AM05 run on MgScInZn (Pmmm) finished: atomic volume = 19.6 Å³/atom
HSE06 run on Al2WMo (P4mm) finished: atomic volume = 15.2 Å³/atom
PBEsol run on GaBP2 (P-4m2), +0.8% uniaxial strain along [100] finished: atomic volume = 15.5 Å³/atom
PBEsol run on Mg₂LuNbO₆ (R3) finished: atomic volume = 11.4 Å³/atom
MACE-MPA-0 (machine-learned potential) run on Sc₂AsTe (R-3m) finished: atomic volume = 23.0 Å³/atom
AM05 run on SrLiSb (P-6m2) finished: atomic volume = 28.2 Å³/atom; vs measured: SrLiSb (Pnma): volume 27.29 Å³/atom (diffraction)
PBEsol run on ordered In₀.₅Al₀.₅P₀.₅Sb₀.₅ (P222₁) finished: atomic volume = 26.9 Å³/atom
mBEEF run on SrAgBi (P63mc) (remark: doubtful: it relaxed to a cell whose proportions differ from the given one's by over 8%) finished: atomic volume = 30.5 Å³/atom; vs measured: SrAgBi (P63/mmc): volume 29.10 Å³/atom (diffraction)
HSE06 run on ordered Cd₀.₃₇₅Hg₀.₂₅Zn₀.₃₇₅S (P3m1), -1% biaxial strain in the (0001) plane finished: atomic volume = 23.2 Å³/atom
r2SCAN run on KPS₂ (P-3m1) finished: atomic volume = 21.4 Å³/atom
r²SCAN+rVV10 run on K₃NbS₄ (I-43m) finished: atomic volume = 28.2 Å³/atom
PET-OMat-S (machine-learned potential) run on ordered KCaI₂.₅Br₀.₅ (P1) finished: atomic volume = 45.2 Å³/atom
MS2 run on InAl₂BN₄ (P-42m), +2% biaxial strain in the (001) plane finished: atomic volume = 10.4 Å³/atom
LDA run on TaRuGe (P-6m2) finished: atomic volume = 14.7 Å³/atom
LDA run on ordered Sn₀.₅Ge₀.₂Si₀.₃ (Imm2) finished: atomic volume = 27.1 Å³/atom
r2SCAN run on CaSn₂ (P-3m1), +1.5% uniaxial strain along [11-20] finished: atomic volume = 30.5 Å³/atom
SevenNet-0+D3(BJ) (machine-learned potential) run on SeO2 (P42/mbc) finished: atomic volume = 14.7 Å³/atom; vs measured: volume 14.65 Å³/atom (173 K, diffraction)
r2SCAN run on elpasolite NaK₂AlF₆ finished: atomic volume = 13.2 Å³/atom; vs measured: volume 13.36 Å³/atom (diffraction)
r2SCAN run on YSi₂ (I4/mmm) finished: atomic volume = 22.0 Å³/atom; vs measured: YSi2 (P6/mmm): volume 17.71 Å³/atom (diffraction)
PBEsol run on MgSn₄Se₅ (R-3m), -1% biaxial strain in the (0001) plane finished: atomic volume = 25.1 Å³/atom
PBEsol run on GeSi3 (P2/m) finished: atomic volume = 20.6 Å³/atom
PET-OMAD-S (machine-learned potential) run on HfSH2 (R3m) finished: atomic volume = 10.6 Å³/atom
r2SCAN run on ordered In₀.₅Al₀.₅P (I-42d) finished: atomic volume = 22.9 Å³/atom
PBEsol run on CaRhSi (P4/nmm) finished: atomic volume = 19.1 Å³/atom
SOGGA11 run on ordered Cd₀.₂Hg₀.₈Se₀.₂Te₀.₈ (R3m), +4.5% biaxial strain in the (11-20) plane finished: atomic volume = 39.9 Å³/atom
r2SCAN run on Pb4MgS4Se (R-3m) finished: atomic volume = 25.4 Å³/atom
PBEsol run on Mg₂YSi₂ (P4/mmm), +1.6% biaxial strain in the (001) plane finished: atomic volume = 20.2 Å³/atom
PBEsol run on TiZnSb (P4/nmm) finished: atomic volume = 18.7 Å³/atom
vdW-DF2 run on ordered Ba₀.₂₅Ca₀.₇₅Te (P4/mmm), at 2 GPa finished: atomic volume = 35.9 Å³/atom
HSE06+D3(BJ) run on ordered In₀.₃₇₅Ga₀.₆₂₅Se₀.₆₂₅S₀.₃₇₅ (P3m1), at 3 GPa finished: atomic volume = 22.6 Å³/atom
r2SCAN run on YTa₂Si₂C (P4/mmm) finished: atomic volume = 16.8 Å³/atom
LDA run on Pb2STe (I-42d) finished: atomic volume = 39.5 Å³/atom